At the PET-MAD-S 1.6 (machine-learned potential) level, CuPt-ordered GaInSb₂ (-2.4% equibiaxial strain in (0001)) (remark: without LO-TO splitting) shows an ω_max(Γ) of 210 1/cm.
According to SevenNet-l3i5 (machine-learned potential), rhombohedral AsLi₂NbO₆ (No. 146) has a single-crystal elastic constant C44 of 15.61 GPa, a Poisson's ratio from the Hill-averaged bulk and shear moduli of 0.315, a longitudinal acoustic velocity (polycrystalline average) of 5.402 km s⁻¹, a shear sound speed (polycrystalline) of 2.809 km s⁻¹ and an elastic-constant Debye temperature TD of 423.5 K.
According to PBEsol0, Sc2Br3I3 (P-6) has a theoretical bandgap energy of 3.2 eV.
At the PBEsol level, monoclinic O₅SnW (No. 9) (6 GPa) shows a V/N of 11 Å3/atom.
According to PBEsol, tetragonal MnSb₂Sr (No. 119) (8 GPa) has a V/N of 23 Å3/atom.
At the MACE-MPA-0 (machine-learned potential) level, L12 PtNi3 (Pm-3m) shows a V/N of 12 Å3/atom.
According to LDA, tetragonal MoO₆W (No. 123) (7.5 GPa) has a density of electronic states g(E) within roughly 0.2 eV on either side of the Fermi level of 0.079 states/eV per atom.
At the PBE+D2 level, orthorhombic AsClSi (No. 46) (remark: doubtful: it includes the strain energy of another functional's geometry) shows a formation enthalpy of -0.1 eV/atom.
According to GW (G₀W₀@PBE), tetragonal AlBN₂ (No. 115) (-2% equibiaxial strain in (100)) has a theoretical bandgap energy of 4.3 eV.
According to PBEsol, orthorhombic Hf₂NbO₈V (No. 35) has a ρ_calc of 7.499 g cm⁻³, an average nearest-neighbor distance of 1.997 Å, a lattice parameter along the a axis of 6.676 Å, a unit-cell parameter b of 6.717 Å, a c lattice constant of 6.210 Å and an average Nb-site bond length (6 nearest neighbors) of 1.995 Å.
According to MACE-MPA-0 (machine-learned potential), rhombohedral AlInO₃ (No. 155) (-0.5% equibiaxial strain in (0001)) has a strain energy per atom of 0.679 meV atom⁻¹ and an average in-plane stress (tensile positive) of -2.022 GPa.
According to PBE, hexagonal La₂O₃ (No. 191) (P321 starting geometry) (remark: without LO-TO splitting) has an ω_max(Γ) of 554 1/cm. In experiments on La2O3 (P-3m1), the highest zone-centre phonon is 408 cm⁻¹ (single crystal, Raman spectroscopy).
At the PBE level, cubic CaO₆PbTiZr (No. 216) shows a formation enthalpy of -2.8 eV/atom.
According to PBE, HoCrAs (Pnma) has a lattice parameter along the a axis of 6.952 Å, a unit-cell parameter b of 3.988 Å and a c lattice constant of 8.150 Å.
At the revPBE level, Li2PbWO6 (P4/m) shows a V/N of 13 Å3/atom.
According to rev-vdW-DF2, trigonal S₂Se₂VW (No. 156) has a V/N of 19 Å3/atom.